DFT results

At the r2SCAN+rVV10 level, TlWSe2Br (space group Pca21) shows a net spin moment of 0.0 μB/atom.

According to r²SCAN, Yb2Zn3Ge3 (space group #12) has a mass density of 8.23 g/cc, an energy above the convex hull of competing phases of -33 meV atom⁻¹, a cohesive energy of 3.05 eV atom⁻¹ and a total density of states (TDOS) at E_F of 0.55 per eV per atom.

According to PBE+U, CuCrO(PO4) (space group #15) has a net spin moment of 0.2 μB/atom.

According to GGA-PBE, Mn3FeP4 (space group #146) has a net spin moment of 0.1 μB/atom.

At the r2SCAN+rVV10 level, NiFe(CN2)2 (space group P-6m2) shows a maximum on-site magnetic moment of 3.33 Bohr magnetons, a magnetization of 0.00 T and a ferromagnetic stabilization energy relative to the lowest competing magnetic order of -131 meV per magnetic atom.

At the r²SCAN level, WMnP (space group #62) shows a mass density of 10.55 g/cc, a cohesive energy of 5.17 eV atom⁻¹ and a total density of states (TDOS) at E_F of 0.373 per eV per atom.

According to r2SCAN with spin-orbit coupling, molybdenum trifluoride (space group #167) has a θ_cant of 3.29 ° and a canting-induced net magnetic moment per magnetic atom of 0.162 Bohr magnetons.

According to HSE, BaAg2PbS3 (space group R3m) has a computed minimum direct energy gap of 1.79 eV and a mass density of 6.20 g/cc.

According to r2SCAN+U, MnF3 (space group I4/m) has an atomic volume of 14 Å³ per atom. When MnF3 (C2/c) is measured, the volume is 12.55 Å³/atom (diffraction).

At the r2SCAN+rVV10 level, Ag2SO4 (space group Fddd) shows a net spin moment of 0.0 μB/atom.

At the r²SCAN level, Ru2FeGa (space group Fm-3m) shows an atomic volume of 13 Å³ per atom.

At the r²SCAN level, ErRhSi (space group Pnma) shows a formation energy from the elements of -1.1 eV atom⁻¹.

At the r²SCAN level, VCrB3 (space group #63) (no spin) shows a compression modulus of 307 GPa.

According to r2SCAN+rVV10, ScTeBr (space group #160) has a mass density of 4.58 g/cc, an energy above the convex hull of competing phases of 62 meV atom⁻¹ and a cohesive energy of 4.34 eV atom⁻¹.

According to r²SCAN, BaMgPt2Ag2 (space group #65) has a compression modulus of 81 GPa.

At the GGA-PBE level, Sc2SbS (space group #166) shows a mass density of 4.74 g/cc, an energy above the convex hull of competing phases of 45 meV atom⁻¹, a cohesive energy of 4.87 eV atom⁻¹ and a total density of states (TDOS) at E_F of 0.50 per eV per atom.

At the r²SCAN level, Mg3Ag8In5 (space group #221) (no spin) shows a modulus of rigidity of 22 GPa and a modulus of elasticity of 60 GPa.

At the r2SCAN+rVV10 level, Hg3Cl2 (space group #139) shows a mass density of 7.06 g/cc, an energy above the convex hull of competing phases of 102 meV atom⁻¹ and a cohesive energy of 1.46 eV atom⁻¹.

According to r²SCAN, Ti3Ta2N6 (space group C2/m) has a formation energy from the elements of -1.6 eV atom⁻¹.

At the r²SCAN level, Cs2Zn3PbSb4 (space group #21) shows a net spin moment of 0.0 μB/atom.

At the GGA-PBE level, NdCu2O4 (space group #15) shows an atomic volume of 12 Å³ per atom.

At the r2SCAN+rVV10 level, CsYbBr3 (space group #62) shows an atomic volume of 36 Å³ per atom.

At the GGA-PBE level, Ho3Ru7B2 (space group #166) (remark: 4f moments left out) shows a net spin moment of 0.0 μB/atom.

At the r2SCAN+U level, BaLuCuFeO5 (space group P4mm) shows an atomic volume of 13 Å³ per atom. In experiments on it, the volume is 12.58 Å³/atom (diffraction).